{"formula": "ZrS₂ (zirconium disulphide)", "sg": "P6₃mc, hexagonal", "xc": "PBE+D3(BJ)", "volume [Å³/atom]": 22}
{"formula": "MgCu2O3", "sg": "P4mm", "case": "at 6 GPa", "xc": "rev-vdW-DF2", "remark": "doubtful", "density of states within about 0.4 eV of the Fermi level [states/eV per atom]": 0.335}
{"formula": "ordered Zr₀.₅Hf₀.₅O₂", "sg": "P2/c, monoclinic", "xc": "PBE", "remark": "doubtful", "hole mass (harmonic mean over directions) [m_e]": 1.160}
{"formula": "Al₃Ga₂Sc₂N₇", "sg": "Cm, monoclinic", "case": "-3.6% biaxial strain in the (001) plane, other dimensions held", "xc": "PBEsol", "energy relative to the unstrained cell [meV/atom]": 48.73, "mean in-plane stress, positive in tension [GPa]": -24.54}
{"formula": "CsCd4As3", "sg": "R-3m", "xc": "PBEsol", "density of states within about 0.2 eV of the Fermi level [states/eV per atom]": 0.046}
{"formula": "ordered Sc₀.₅Ga₀.₅N", "sg": "P3m1, trigonal", "xc": "PBEsol", "hole mass (harmonic mean over directions) [m_e]": 2.552}
{"formula": "ordered AlP₀.₆As₀.₄", "sg": "I-4m2, tetragonal", "case": "-2.25% biaxial strain in the (110) plane", "xc": "r2SCAN", "volume [Å³/atom]": 21}
{"formula": "ordered In₀.₅Ga₀.₅As₀.₇₅Sb₀.₂₅", "sg": "Pm, monoclinic", "case": "+1% biaxial strain in the (001) plane", "xc": "PBEsol+D3(BJ)", "energy relative to the unstrained cell [meV/atom]": 1.810, "mean in-plane stress, positive in tension [GPa]": 1.167}
{"formula": "ordered Sn₀.₂₅Ge₀.₂₅Si₀.₅O₂", "sg": "P2/m, monoclinic", "xc": "SevenNet-0 (machine-learned potential)", "bulk modulus [GPa]": 243}
{"formula": "TiGdGe", "sg": "I4/mmm, tetragonal", "case": "-3% biaxial strain in the (001) plane", "xc": "r2SCAN", "magnetic moment [μB/atom]": 3.0, "experimental value": "unstrained TiGdGe (I4/mmm): saturation moment per atom = 2.333 μB (polycrystal, 10 K, saturation magnetisation)"}
{"formula": "cubic tricobalt tetraoxide", "xc": "LDA (VWN)", "remark": "doubtful: the run may have ended in a false, metastable or unconverged electronic or spin state", "magnetic moment [μB/atom]": 0.4}
{"formula": "Sb₂Se₂Te", "sg": "R-3m, rhombohedral", "case": "-1% biaxial strain in the (0001) plane", "xc": "PBE+D3(BJ)", "volume [Å³/atom]": 28, "experimental value": "unstrained Sb2Se2Te (R3m): volume = 28.79 Å³/atom (diffraction)"}
{"formula": "ordered In₀.₅Ga₀.₅P", "sg": "P3m1, trigonal", "case": "P3m1 order with 12% unlike pairs", "xc": "r2SCAN", "remark": "doubtful: it includes the strain energy of another functional's geometry", "energy relative to the P3m1 order with 25% unlike pairs [meV/atom]": -0.503}
{"formula": "NiIrRu₂", "sg": "Pmm2, orthorhombic", "case": "+1.5% uniaxial strain along [100]", "xc": "PBE", "density of states within about 0.2 eV of the Fermi level [states/eV per atom]": 1.250, "mean Fermi velocity [10⁵ m/s]": 2.992, "energy relative to the unstrained cell [meV/atom]": 3.051, "uniaxial stress, positive in tension [GPa]": 5.366}
{"formula": "Si2P2O", "sg": "Cmc21", "xc": "PBE", "lattice constant a [Å]": 10.11, "lattice constant b [Å]": 6.367, "lattice constant c [Å]": 5.912, "density [g/cm³]": 2.342, "mean distance to the nearest neighbour [Å]": 1.904, "shortest distance from O to its first shell of neighbours [Å]": 1.684}
{"formula": "ordered Sn₀.₅GeSi₁.₅N₄", "sg": "Pm, monoclinic", "case": "-2.4% biaxial strain in the (010) plane", "xc": "PBE", "longest distance from Sn to its first shell of neighbours [Å]": 2.030, "strain normal to the (010) plane [%]": 0.887}
{"formula": "Hf4SnGeSi2O16", "sg": "P-4m2", "xc": "PBE", "electron effective mass [m_e]": 0.69}
{"formula": "RhFeLiO₄", "sg": "Imma, orthorhombic", "xc": "PBE+U", "volume [Å³/atom]": 11}
{"formula": "MoSeTe", "sg": "P-6m2, hexagonal", "case": "-4.5% biaxial strain in the (0001) plane", "xc": "GW (G0W0@PBE)", "computed band gap [eV]": 0.7}
{"formula": "Nd2CuO4", "sg": "I4/mmm", "case": "+4.5% uniaxial strain along [100]", "xc": "PBEsol", "density of states within about 0.2 eV of the Fermi level [states/eV per atom]": 1.636, "spin polarisation near the Fermi level [%]": 95.22, "largest spin moment on one atom [μB]": 2.721, "energy relative to the unstrained cell [meV/atom]": 14.03, "uniaxial stress, positive in tension [GPa]": 7.760, "experimental value": "unstrained Nd2CuO4 (I4/mmm): ordered moment = 1.3 μB (for Nd, 0.4 K, neutron diffraction)"}
{"formula": "Fe₂MgF₈", "sg": "I422, tetragonal", "xc": "PBE+U", "largest spin moment on one atom [μB]": 4.420}
{"formula": "CuAu-I ordered In₀.₅Ga₀.₅As", "sg": "P-4m2, tetragonal", "xc": "HSE06", "computed smallest direct gap [eV]": 0.470, "experimental value": "In0.5Ga0.5As (alloy, F-43m): band gap = 0.72 eV (polycrystal, 300 K, direct, n = 5e16 to 2.5e18 cm-3, photoconductivity)"}
{"formula": "HfBaGe₂Cl", "sg": "Cc, monoclinic", "case": "+2.4% uniaxial strain along [100]", "xc": "r2SCAN", "density of states within about 0.2 eV of the Fermi level [states/eV per atom]": 0.319, "energy relative to the unstrained cell [meV/atom]": 2.351, "uniaxial stress, positive in tension [GPa]": 1.304}
{"formula": "ordered Sr₀.₅Ca₀.₅RuO₃", "sg": "I-42m, tetragonal", "case": "+3% uniaxial strain along [110]", "xc": "PBEsol", "lattice constant a [Å]": 5.536, "lattice constant c [Å]": 7.597, "density [g/cm³]": 6.074, "mean distance to the nearest neighbour [Å]": 2.047, "shortest distance from O to its first shell of neighbours [Å]": 1.898, "longest distance from O to its first shell of neighbours [Å]": 2.029}